First-principles data

formula, symmetry, case, theory, calculated bandgap energy [eV], measured
Mg2LaSmCu4, P-6m2, "+1% uniaxial deformation along [0001], cell otherwise fixed", GGA-PBEsol, 0.00, -
wurtzite MgSe, P63mc, -2.25% uniaxial strain along [11-20], HSE06, 3.65, "unstrained MgSe (zinc blende, F-43m): band gap 4.05 eV (300 K)"
PbHg2S2Se, C2, in the unit cell of CdHg2S2Se, rev-vdW-DF2, 0.58, -
CoPd2, Immm, spins up-down-up-down, BEEF-vdW, 0.00, -
HfTi4S10, P-3m1, +1.5% biaxial strain in the (0001) plane, HSE06+D3(BJ), 0.89, -
In3PAsSb, Pm, "-3.6% uniaxial strain along [100], other dimensions held", B1WC, 0.40, -
α-alane (AlH3), -, pressurized to 10 GPa, GW (G₀W₀@PBEsol), 4.53, "AlH3 (R-3c) at ambient pressure: optical gap 3.72 eV (powder, UV-vis diffuse reflectance absorption edge)"
ScSiGe, Cmcm, in the unit cell of ScAlGe, HSE06, 0.00, -